Calculations on Li7Ni2N3 (space group P-3m1) with DFT-r2SCAN yield an incompressibility of 64 GPa.
Calculations on GaTe3Cl4 (space group P1) with DFT-HSE06 yield a calculated minimum direct energy gap of 1.71 eV and a calculated band gap including spin-orbit coupling of 1.69 eV.
Calculations on CoMnHf2 (space group Fm-3m) with DFT-r2SCAN yield an elastic shear modulus of 87 GPa and a Young's modulus E of 221 GPa.
Calculations on ZnBe12Ba (space group Fm-3c) with DFT-r2SCAN yield an atomic volume of 11 Å^3/atom.
With r2SCAN+rVV10, we obtain for SnS3 (space group Pnma) a formation energy of -0.3 eV/atom.
With DFT-r2SCAN, we obtain for RuAlO4 (space group P-421m) (remark: not an altermagnet) a spin polarisation of the current along its most favourable direction of 0.00 %, a maximum altermagnetic spin splitting of 0.00 eV and an avg. altermagnetic splitting ΔE_avg of 0.000 eV.
With DFT-r2SCAN, we obtain for BeIr5Sc2B2 (space group P4/mbm) an atomic volume of 13 Å^3/atom.
Calculations on CrB-type GaSc with revTPSS yield an atomic volume of 20 Å^3/atom. Experiment gives it a volume of 19.98 Å³/atom (diffraction).
Calculations on Ru3TiO8 (space group Immm) with DFT-r2SCAN yield a calculated electronic band gap of 0.0 eV.
With DFT-r2SCAN, we obtain for MoZrN2 (space group P63/mmc) an incompressibility of 289 GPa.
With DFT-r2SCAN, we obtain for Ra2SiO4 (space group Pnma) a total magnetic moment per atom of 0.0 μB per atom.
With r2SCAN+U, we obtain for VCu4O4 (space group Immm) a total magnetic moment per atom of 0.0 μB per atom.
Calculations on CuMgCrTe3 (space group P-6c2) with r2SCAN+rVV10 yield a calculated minimum direct energy gap of 0.38 eV.
Calculations on MnNi2F6 (space group P42/mnm) with r2SCAN+U yield an elastic shear modulus of 38 GPa and a Young's modulus E of 102 GPa.
Calculations on Sc7N (space group P-3m1) with DFT-r2SCAN (remark: the magnetic order is undecided) yield a total magnetic moment per atom of 0.5 μB per atom.
With DFT-r2SCAN, we obtain for Nd4Sr4N2H7F7 (space group F-43m) an atomic volume of 15 Å^3/atom.
Calculations on In3SbS4 (space group P21/m) with r2SCAN+rVV10 yield a total magnetic moment per atom of 0.0 μB per atom.
With DFT-r2SCAN, we obtain for the (211) surface of Cd2Hg (space group I4/mmm) a specific surface energy of 0.5 J/m2.
With DFT-r2SCAN, we obtain for ScCa3PS3 (space group P4/mmm) a calculated electronic band gap of 0.4 eV.
With r2SCAN+U, we obtain for TiAlGaSc15Fe3Cu15O38N (space group P3) a ρ_calc of 4.65 g/cm^3 and an energy above the convex hull of competing phases of 60 meV/atom.
Calculations on Sn4FeTa (space group P4/nbm) with r2SCAN with spin-orbit coupling, self-consistent yield a MCA constant K from self-consistent r2SCAN calculations of -2.70 MJ/m³ and a magnetocrystalline anisotropy energy per magnetic site in r2SCAN with self-consistent spin-orbit coupling of -2.136 meV.
Calculations on the (11-22) surface of BaGe2 (space group P-3m1) with DFT-r2SCAN yield a specific surface energy of 0.5 J/m2.
With DFT-r2SCAN, we obtain for YCoIn2 (space group Imma) a formation energy of -0.4 eV/atom.
Calculations on Ga3CdNb5 (space group P63/mcm) with r2SCAN+rVV10 yield a total magnetic moment per atom of 0.0 μB per atom.